* Al3Co3Nb2 (space group P4mm), uniaxially strained by +2.25% along [110]: PBEsol calculated band-gap energy 0.00 eV
* Rh4AgCu (space group Amm2): SOGGA electronic DOS in a window of about ±0.2 eV centered on the Fermi energy 1.727 states/eV per atom
* Cl2Cr (space group Cmc21): SevenNet-0+D3(BJ) (machine-learned potential) (remark: not the ground state) bulk elastic modulus 15 GPa
* wurtzite GaP, +1.12% [1-100]/[11-20] shear strain: PBEsol (remark: doubtful) average electron effective mass 0.18 m_0 [expt.: unstrained GaP (zincblende, F-43m): electron mass = 0.35 m_e]
* Li2Lu2Pd2SiSn (space group R3m): r2SCAN average electron effective mass 0.41 m_0
* C6H4BrNO (space group P21), at 4 GPa: r2SCAN+D4 directionally averaged hole effective mass (harmonic mean) 3.258 m_0
* GeRh5 (space group C2/m), at 9 GPa: r2SCAN atomic volume 13.4 Å³/atom
* Ca2O8Si3 (space group C2/m): HSE06 mean distance d_avg of the 6 nearest atoms from the Ca site 2.333 angstrom
* MnFe5Pt2 (space group I4/mmm): PET-OMat-S (machine-learned potential) softest optical mode frequency at q = 0 (negative if unstable) 78.84 cm^-1
* Zr4CdC2As (space group P-6m2): SevenNet-0 (machine-learned potential) shear modulus (VRH average) 46.60 GPa, E_Hill 124.9 GPa, single-crystal elastic constant C11 188.5 GPa, single-crystal elastic constant C12 95.54 GPa, single-crystal elastic constant C13 102.0 GPa, single-crystal elastic constant C33 193.6 GPa
* AgAuLi2P4 (space group P1): r2SCAN atomic volume 18.0 Å³/atom
* Co2InMnN (space group P4/mmm): mBEEF calculated band-gap energy 0.00 eV
* Ag3Ni4Si (space group P4/mmm), at 9 GPa: r2SCAN atomic volume 12.4 Å³/atom
* Ba4Ge (space group I4/m): PET-OMAD-S (machine-learned potential) ΔH_f -0.25 eV per atom
* AlPSiS (space group P3m1): LDA average electron effective mass 0.45 m_0
* CGe4Si (space group P3m1), at 5 GPa: r2SCAN volumetric change -4.955 %
* Pt3Ti (space group Pmmn), fixed TiAu3 cell: r2SCAN mean nearest-neighbour distance 2.799 angstrom, mean distance d_avg of the 12 nearest atoms from the Pt site 2.884 angstrom
* CrPd3 (space group I4/mmm), at 5 GPa: LAK electronic DOS in a window of about ±0.2 eV centered on the Fermi energy 1.145 states/eV per atom, spin polarization near E_F 65.29 %, highest spin magnetic moment among all atomic sites 3.468 Bohr magnetons
* AgAlCo2Te4 (space group I-42m): r2SCAN+rVV10 (remark: not the ground state; doubtful) electronic DOS in a window of about ±0.2 eV centered on the Fermi energy 0.809 states/eV per atom
* B2Cl3I3 (space group P-6): PET-OMAD-S+D3(BJ) (machine-learned potential) ΔH_f -0.67 eV per atom
* Hf4Co (space group Ibam): rMS-RPBEl electronic DOS in a window of about ±0.2 eV centered on the Fermi energy 1.089 states/eV per atom
* F4HLi5 (space group R-3m): LDA single-crystal elastic constant C13 30.34 GPa, single-crystal elastic constant C33 157.6 GPa, single-crystal elastic constant C44 57.86 GPa, Poisson's ratio (Hill) 0.176, longitudinal wave velocity of the polycrystalline aggregate 7.973 km s⁻¹, transverse sound velocity v_t of the polycrystalline aggregate 4.998 km s⁻¹
* CoFe4Tl5 (space group P4/mmm): SevenNet-l3i5 (machine-learned potential) shear modulus (VRH average) 16.63 GPa, E_Hill 47.68 GPa, single-crystal elastic constant C11 124.1 GPa, single-crystal elastic constant C12 115.2 GPa, single-crystal elastic constant C13 118.9 GPa, single-crystal elastic constant C33 130.7 GPa
* Cs2CdGeO4 (space group I-4): r2SCAN (remark: without LO-TO splitting) highest-frequency Γ mode without LO–TO splitting 763 cm^-1
* Ga7N2P2As3 (space group Cm): RS-DDH calculated minimum direct band gap 0.869 eV
* AlPt2 (space group Pmma), -3% isotropic strain within the (100) plane: MACE-MPA-0 (machine-learned potential) E(ε) − E(0) 29.43 meV per atom, mean biaxial stress (tension positive) -10.53 GPa
* MoCuO4 (space group Cmmm): HSE06 bulk elastic modulus 91 GPa [expt.: MoCuO4 (α, P-1): bulk modulus = 62 GPa (powder, third-order Birch-Murnaghan fit, B0' = 5.1, high-pressure XRD)]
* Fe2Ta3Zr2 (space group C2/m), +2.4% isotropic strain within the (001) plane: PET-OMAD-S (machine-learned potential) E(ε) − E(0) 10.03 meV per atom, mean biaxial stress (tension positive) 3.898 GPa
* NbRu2Zn (space group Fm-3m): PET-OMat-S (machine-learned potential) longitudinal wave velocity of the polycrystalline aggregate 5.373 km s⁻¹, transverse sound velocity v_t of the polycrystalline aggregate 2.527 km s⁻¹, Debye temperature (elastic) 344.2 K
* HfMn4Ti6Zr (space group I4/mmm), at 15 GPa: CHGNet 0.3.0 (machine-learned potential) atomic volume 14.2 Å³/atom
* 2H-NbSe2, uniaxially strained by +1% along [11-20]: vdW-DF3-opt1 atomic volume 21.9 Å³/atom [expt.: unstrained NbSe2 (P63/mmc): volume = 21.44 Å³/atom (diffraction)]
* CdCu2O4 (space group I41/a), +3% (001) biaxial strain, out-of-plane dimension fixed: HSE06 (remark: doubtful: two programs disagree under PBEsol) calculated band-gap energy 1.69 eV